DFT results

zirconium vanadium carbide ZrVC2 (C2/m, no. 12), uniaxial strain ε = -0.8% along [100] by PET-OMat-S (machine-learned potential) -> cell volume per atom 11.0 A^3/atom
TaNbO5 (Pm), +1% uniaxial strain along [001] by DFT (LDA) -> cell volume per atom 13.3 A^3/atom
high quartz (silicon dioxide) by PW91 -> cell volume per atom 14.0 A^3/atom [measured: volume 13.23 Å³/atom (diffraction)]
Na2LiBiO4 (P-6m2) by DFT-PBE -> cell volume per atom 14.3 A^3/atom